Calculated properties

Q: What does PBEsol give for orthorhombic SnInAgO₄ [Pmc2₁]?
A: The ΔH_f is -1.2 eV/atom.

Q: What does LDA give for Sr2ZrSnO6 [P4/mmm] (at 8 GPa)?
A: The B_0 is 209 GPa.

Q: What does PBEsol give for alpha-ZrSi [Pnma]?
A: The volume per atom is 17 Å³/atom.
Experiment gives it a volume of 17.41 Å³/atom (diffraction).

Q: What does PBEsol give for ilmenite-type BiAgO₃ (under uniaxial strain of +2.4% in the [0001] direction)?
A: The volume per atom is 15 Å³/atom.
In experiments on unstrained BiAgO3 (R-3), the volume is 14.81 Å³/atom (diffraction).

Q: What does PBEsol give for tetragonal GaBP₂ [P-4m2]?
A: The G_VRH is 83.95 GPa, the Young's modulus E in the Hill approximation is 203.3 GPa, the elastic stiffness coefficient c11 is 233.9 GPa, the elastic stiffness coefficient c12 is 35.12 GPa and the elastic stiffness coefficient c13 is 72.47 GPa.

Q: What does r2SCAN give for trigonal kalsilite (AlKSiO₄)?
A: The electron effective mass m* is 0.50 m₀.

Task: estimate the rev-vdW-DF2 result for monoclinic MnBr₂ [C2/m] (at 0.5 GPa).
Answer: volume per atom 26 Å³/atom

Task: estimate the PBE result for tetragonal CdPbS₂ [P4/mmm].
Answer: density of states within about 0.2 eV of the Fermi energy 0.127 states/eV per atom

Q: What does PBE give for rhombohedral AlGaO₃ [R3m] (under biaxial strain of +1.6% in the (11-20) plane)?
A: The hole effective mass (harmonic mean over directions) is 0.775 m₀, the strain-induced change in total energy is 5.100 meV atom⁻¹ and the average in-plane normal stress (+ tensile, − compressive) is 5.116 GPa.

Task: estimate the SevenNet-l3i5 (machine-learned potential) result for hexagonal Sb₃S₄ [P6₃/m] (remark: without LO-TO splitting).
Answer: maximum zone-center phonon frequency (no LO-TO splitting) 265 cm-1

Task: estimate the r²SCAN+rVV10 result for tetragonal Zr₂NbO₆ [I4/mmm].
Answer: theoretical electronic band gap 0.0 eV

Task: estimate the Stillinger-Weber (force field) result for tetragonal Cd₅S₂Se₂Te [I-4m2].
Answer: volume per atom 28 Å³/atom

Q: What does PBE give for monoclinic Re₂La₃O₁₀ [C2/m] (under biaxial strain of -1.5% in the (001) plane)?
A: The unit-cell parameter a is 7.823 Å, the b is 7.751 Å, the lattice constant c is 7.344 Å, the ρ is 7.769 g cm⁻³, the average nearest-neighbor distance ⟨d_NN⟩ is 2.034 Å and the shortest O nearest-neighbour distance is 1.886 Å.
In experiments on Re2La3O10 (C2/m), a = 7.901, b = 7.866, c = 7.115 Å (structure determination, on the paper's own axes).

Task: estimate the LDA result for trigonal SbBP₂ [P3m1] (at 1.5 GPa).
Answer: density of states within about 0.4 eV of the Fermi energy 0.280 states/eV per atom

Q: What does PET-OMAD-S (machine-learned potential) give for rhombohedral Cd₇S₆Se [R3m] (under biaxial strain of -1.5% in the (0001) plane)?
A: The strain-induced change in total energy is 3.395 meV atom⁻¹ and the average in-plane normal stress (+ tensile, − compressive) is -1.439 GPa.

Task: estimate the r2SCAN result for rhombohedral TaGe₂Sb [R3m].
Answer: density of states within about 0.2 eV of the Fermi energy 0.534 states/eV per atom and mean magnitude of the group velocity on the Fermi surface 3.647 10⁵ m/s

Q: What does WC give for Hf4VN5 [R-3m]?
A: The density of states within about 0.2 eV of the Fermi energy is 0.413 states/eV per atom.

Task: estimate the optB86b-vdW result for monoclinic ZrHfCo₄Si₄ [C2/m] (remark: doubtful: it includes the strain energy of another functional's geometry).
Answer: ΔH_f -0.8 eV/atom

Task: estimate the GFN1-xTB (tight binding) result for trigonal Mo₂SSe₃ [P3m1] (remark: doubtful: it relaxed to a cell whose proportions differ from the given one's by over 8%).
Answer: volume per atom 20 Å³/atom

Task: estimate the PBE result for cubic PbCsBr₃ [Pm-3m].
Answer: volume per atom 43 Å³/atom
As measured, PbCsBr3 (Pm-3m) has a volume of 40.45 Å³/atom (diffraction).

Q: What does vdW-DF-cx give for tetragonal Ti₂SrBaO₆ [P4/mmm]?
A: The electron effective mass m* is 0.56 m₀.

Task: estimate the HSE06 result for trigonal GaLiS₂ [P-3m1] (under biaxial strain of -1.5% in the (0001) plane).
Answer: theoretical electronic band gap 2.2 eV
Measurements on unstrained GaLiS2 (Pna21) find a band gap of 3.93 eV (300 K, optical absorption).

Q: What does HSEsol give for B2NAs [P-4m2] (-1.5% uniaxial strain along [001])?
A: The theoretical electronic band gap is 0.6 eV.

Q: What does LDA give for a sheet of HfSeTe (remark: doubtful: the gap is so narrow that the bands may be inverted)?
A: The hole effective mass (harmonic mean over directions) is 0.531 m₀.

Task: estimate the PBE result for cubic TiSrO₃ [Pm-3m] (under biaxial strain of -0.8% in the (001) plane).
Answer: softest optical mode frequency at q = 0 (negative if unstable) -158.3 cm-1 and mean high-frequency relative permittivity 6.331
Experimentally, unstrained TiSrO3 (Pm-3m) has an electronic permittivity of 6.2 (from n squared).

Q: What does rev-vdW-DF2 give for NbSiC2 [P-3m1] (remark: doubtful: it includes the strain energy of another functional's geometry)?
A: The ΔH_f is 0.2 eV/atom.

Task: estimate the PBE result for wurtzite GaN [P63mc] (+1% uniaxial strain along [11-20], other dimensions held).
Answer: hole effective mass (harmonic mean over directions) 0.372 m₀, strain-induced change in total energy 1.109 meV atom⁻¹ and σ (uniaxial, tension positive) 3.159 GPa
In experiments on unstrained GaN (wurtzite, P63mc), the hole mass is 0.8 m_e (approximate).

Q: What does PBE give for rhombohedral CoMnV₂As₂ [R3m]?
A: The volume per atom is 14 Å³/atom.

Q: What does MACE-MPA-0 (machine-learned potential) give for α-ThSi2-type LaSi₂ [I4₁/amd] (shear strain of +6.75% between the [110] and [001] directions)?
A: The strain-induced change in total energy is 15.23 meV atom⁻¹ and the shear stress is 3.352 GPa.

Task: estimate the PBEsol result for orthorhombic CuAgAs₂S₂ [Pmn2₁] (under uniaxial strain of -1.5% in the [100] direction).
Answer: longest center-to-vertex distance in the Ag coordination polyhedron 2.520 Å and avg. transverse strain ε_T 0.465 %

Q: What does PBEsol give for rhombohedral Mo₄W₂TaTi [R-3m] (under biaxial strain of -0.5% in the (0001) plane)?
A: The relative change in the (0001) interplanar spacing is 0.567 %.

Q: What does PBEsol give for orthorhombic NbAlO₄ [Pbcn]?
A: The ε_s is 68.
Experimentally, NbAlO4 (C2/m) has a static permittivity of 12 (ceramic, microwave frequency).